Formula & Space group & System & lab value & Method & Remark & Result \\
\hline
AsInO$_3$ & Pnma & - & - & PBEsol & - & atomic volume 12 Å³/atom \\
galena (PbS) & Fm-3m & +1% biaxial strain in the (110) plane, other dimensions held & - & PBEsol & - & elastic strain energy 2.206 meV per atom; average of the two in-plane principal stresses (tension taken as positive) 1.357 GPa \\
Ag$_8$In$_3$Sn & R3m & - & - & HSEsol & - & atomic volume 20 Å³/atom \\
CI$_4$ & C2/c & at 8 GPa & - & vdW-DF3-opt1 & - & atomic volume 26 Å³/atom \\
Ru3OsTe4Se4 & C2/m & +0.75% uniaxial strain along [100] & - & PBEsol & - & elastic strain energy 0.446 meV per atom; stress along the uniaxial loading direction (positive for tension) 0.976 GPa \\
Sr$_4$Ti$_3$O$_{10}$ & I4/mmm & - & Sr4Ti3O10 (I4/mmm): band gap = 3.39 eV (film, 49.3 nm, in the basal plane, ellipsometry and reflectivity) & M06-2X & - & calculated energy band gap 6.8 eV \\
Fe$_2$Co$_5$Ni$_3$ & C2/m & - & - & PBEsol & - & density of states within about 0.2 eV of the Fermi energy 0.974 states/eV per atom; spin polarization near E$_F$ -66.89 %; largest local magnetic moment (spin contribution) 2.577 μB \\
MgNi4Ga3 & R-3m & - & - & r2SCAN & - & density of states within about 0.2 eV of the Fermi energy 0.426 states/eV per atom \\
Ti$_5$Pt$_3$ & P$\bar{4}$m2 & - & - & HSE06 & - & density of states within about 0.2 eV of the Fermi energy 0.405 states/eV per atom \\
Co$_5$Ir & P4/mmm & - & - & PBEsol+SOC & - & density of states within about 0.2 eV of the Fermi energy 1.353 states/eV per atom; largest local magnetic moment (spin contribution) 1.704 μB; largest absolute orbital contribution to an atom's magnetic moment 0.071 μB \\
TaTi$_2$C & Cmmm & - & - & vdW-DF3-opt1 & - & density of states within about 0.2 eV of the Fermi energy 0.778 states/eV per atom; Fermi-surface average of v$_F$ 2.606 10⁵ m/s \\
rhombohedral SmAg2Zn & R-3m, rhombohedral & - & - & MACE-MPA-0 (machine-learned potential) & doubtful: it relaxed to a cell whose proportions differ from the given one's by over 8% & atomic volume 22 Å³/atom \\